monoclinic cobalt nickel germanide Co7NiGe4 (C2/m) by optPBE-vdW -> net magnetization 0.22 Bohr magnetons per atom
rhombohedral C3H12GaN (R3m), pressurized to 8 GPa by r²SCAN+D3(BJ) -> V/N 6.8 Å^3/atom [observed: C3H12GaN (R3m) at ambient pressure: volume = 9.78 Å³/atom (150 K, diffraction)]
tetragonal titanium niobium vanadium nitride TiNbV2N4 (P4/mmm) by DFT-r2SCAN (remark: doubtful: a missing or small moment may come from starting with too little spin, or none) -> V/N 9.5 Å^3/atom
W2CrMo (P4/mmm) by MACE-MPA-0 (machine-learned potential) (remark: without LO-TO splitting) -> top zone-centre optical mode 283 1/cm
hexagonal lanthanum zinc germanide LaZnGe (P63/mmc) by DFT-PBEsol -> second-order elastic constant C33 113.8 GPa, second-order elastic constant C44 59.44 GPa, Poisson's ratio (Voigt–Reuss–Hill average) 0.209, polycrystalline longitudinal elastic wave velocity vl 4.772 km/s, transverse sound velocity vt of the polycrystalline aggregate 2.894 km/s, Debye temperature ΘD from the average sound velocity 338.1 K
monoclinic Pd3Fe2Co intermetallic (Cm) by MACE-MPA-0 (machine-learned potential) -> minimum optical phonon frequency ω_min at the Γ point (imaginary modes negative) 86.30 1/cm
UIr3B2 (P6/mmm), +1.5% uniaxial strain along [0001], other dimensions held by DFT-PBEsol -> minimum optical phonon frequency ω_min at the Γ point (imaginary modes negative) 71.84 1/cm
trigonal silver gallium sulfide AgGaS2 (P3m1) by DFT-r2SCAN (remark: doubtful: the cells may differ in a second way, such as a distortion that only some of them made, so their differences needn't come from the stated change) -> CBM effective mass 0.33 mₑ
KBaMo6Se6 (P-6) by PET-OMAD-S (machine-learned potential) -> minimum optical phonon frequency ω_min at the Γ point (imaginary modes negative) 61.53 1/cm
tetragonal magnesium mercury lead phosphide MgHgPb2P4 (I-4) by PET-OMAD-S (machine-learned potential) (remark: without LO-TO splitting) -> top zone-centre optical mode 349 1/cm
orthorhombic Ru4SiGe (Pmn21) by DFT-r2SCAN -> density of states N(E) averaged over approximately EF ± 0.4 eV 0.784 states/eV per atom
monoclinic lutetium zirconium tantalum nitride Lu2ZrTaN4 (P2/m), in the Sc2ZrTaN4 lattice by DFT-r2SCAN -> density of states N(E) averaged over approximately EF ± 0.2 eV 0.258 states/eV per atom